First-principles data

| Crystal | Symmetry | Case | Functional | Remark | Result | measured |
|---|---|---|---|---|---|---|
| Rb2YScSe4 | P2/m | - | DFT-r2SCAN | - | ε_s 12.9 | - |
| LaCd2 | Fd-3m | - | DFT-r2SCAN | - | density of electronic states g(E) within roughly 0.2 eV on either side of the Fermi level 0.591 states/eV per atom; isotropically averaged Drude plasma energy 3.841 eV; product of resistivity and electron mean free path, averaged over directions 18.08 10⁻¹⁶ Ω m² | - |
| SrCr2C2 | I4/mmm | +1% biaxial strain in (001), no Poisson relaxation | PET-OMat-S (machine-learned potential) | - | lowest zone-centre optic mode frequency (negative when imaginary) -70.62 cm⁻¹ | - |
| Mg2TeSe | P4/mmm | - | PET-MAD-S 1.6 (machine-learned potential) | - | mixing energy relative to MgSe and MgTe in the Fm-3m structure 59.04 meV atom⁻¹ | - |
| Zr3PdZn2 | P4mm | - | vdW-DF2 | - | heat of formation -0.35 eV/atom | - |
| Ca2PtO4 | Imma | - | DFT-r2SCAN | - | lowest zone-centre optic mode frequency (negative when imaginary) 123.1 cm⁻¹; lattice thermal conductivity (κ_xx + κ_yy + κ_zz)/3 at 300 K 13.59 W/(m K); isotropic average of the lattice thermal conductivity tensor at 300 K in the absence of isotopic disorder 13.70 W/(m K) | - |
| WRuN | C2/m | - | DFT-PBEsol | without LO-TO splitting | maximum zone-center phonon frequency (no LO-TO splitting) 609 cm⁻¹ | - |
| CaMgSe2 | P4/mmm | - | DFT-r2SCAN | - | heat of formation -1.82 eV/atom | - |
| La2CoNiO6 | R-3 | - | DFT-r2SCAN | without LO-TO splitting | maximum zone-center phonon frequency (no LO-TO splitting) 576 cm⁻¹ | - |
| Sr2MgBN3 | P4/mmm | - | rSCAN | - | mean atomic volume 15.9 A^3/atom | - |
| HfZr2Co3Zn3In3 | Imm2 | (001) in-plane biaxial strain of +0.5% | HSEsol | - | strain energy E_s 0.284 meV atom⁻¹; half-trace of the in-plane stress tensor (compression negative) 0.575 GPa | - |
| CdSn2Se2Te | P3m1 | - | DFT-HSE06 | doubtful: it includes the strain energy of another functional's geometry | heat of formation -0.40 eV/atom | - |
| ordered In0.4Al0.6As | I-4m2 | - | TPSS | - | calculated band gap 1.08 eV | - |
| Cs2TlInBr4 | P2/m | - | MACE-MPA-0 (machine-learned potential) | without LO-TO splitting | maximum zone-center phonon frequency (no LO-TO splitting) 81 cm⁻¹ | - |
| Sn7Se2Te5 | C2/m | constrained to the Pb7Se2Te5 lattice | AM05 | doubtful: so small a gap may close between the k-points | calculated band gap 0.02 eV | - |
| Na2BeS2 | Ibam | - | DFT-PBEsol | - | electron effective mass 0.31 m0 | - |
| ordered PbS0.6Te0.4 | C2/m | - | DFT-PBEsol | - | lowest zone-centre optic mode frequency (negative when imaginary) 26.89 cm⁻¹ | - |
| RuCuAl | P-3m1 | - | SevenNet-0 (machine-learned potential) | without LO-TO splitting | maximum zone-center phonon frequency (no LO-TO splitting) 299 cm⁻¹ | - |
| IF3 | Cmc2_1 | under an applied pressure of 2 GPa | HLE17 | - | calculated E_g^dir 1.693 eV | - |
| LiHfRhPb | F-43m | - | vdW-DF3-opt1 | - | mean atomic volume 17.0 A^3/atom | - |
| AgAuSn4 | P4/mmm | - | DFT-r2SCAN | - | calculated band gap 0.00 eV | - |
| MgNiP | P4/nmm | - | DFT-r2SCAN | - | density of electronic states g(E) within roughly 0.2 eV on either side of the Fermi level 0.505 states/eV per atom; G_VRH 62.28 GPa; Hill-averaged Young's modulus 158.8 GPa; elastic constant C11 197.5 GPa; elastic constant C12 60.27 GPa; elastic constant C13 83.72 GPa | - |
| Ag2O | P4_2/mnm | - | DFT (LDA) | - | heat of formation -0.09 eV/atom | Ag2O (Pn-3m): formation enthalpy = -31.05 kJ/mol (298.15 K) |
| CuPb2P3 | Imm2 | - | vdW-DF2 | - | mean atomic volume 27.9 A^3/atom | - |
| MgSc2HfO6 | R3 | - | vdW-DF2 | doubtful | electron effective mass 3.05 m0 | - |
| ordered Na0.5Li1.5O | Pn-3m | - | DFT-PBEsol | - | heat of formation -1.58 eV/atom | - |
| ordered KBr0.2I0.8 | I4/mmm | - | mBEEF | doubtful: it includes the strain energy of another functional's geometry | heat of formation -1.84 eV/atom | - |
| Ba2CaBi2 | P-3m1 | - | PBEsol+D3(BJ) | - | G_VRH 10.76 GPa; Hill-averaged Young's modulus 28.83 GPa; elastic constant C11 44.53 GPa; elastic constant C12 27.14 GPa; elastic constant C13 18.01 GPa; elastic constant C33 53.65 GPa | - |
| PdZn | P2_13 | - | DFT-PBEsol | - | mean atomic volume 14.1 A^3/atom | PdZn (P4/mmm): volume = 14.06 Å³/atom (diffraction) |
| LiIrSe2 | P-3m1 | - | DFT-r2SCAN | doubtful: two programs disagree under PBEsol | orientationally averaged effective hole mass (harmonic average) 0.696 m0 | - |
| ScN | P-6m2 | - | MS-B86bl | - | mean atomic volume 12.0 A^3/atom | ScN (Fm-3m): volume = 11.46 Å³/atom (diffraction) |
| TiZr2Zn3 | P4/mmm | - | DFT-r2SCAN | - | density of electronic states g(E) within roughly 0.2 eV on either side of the Fermi level 0.303 states/eV per atom | - |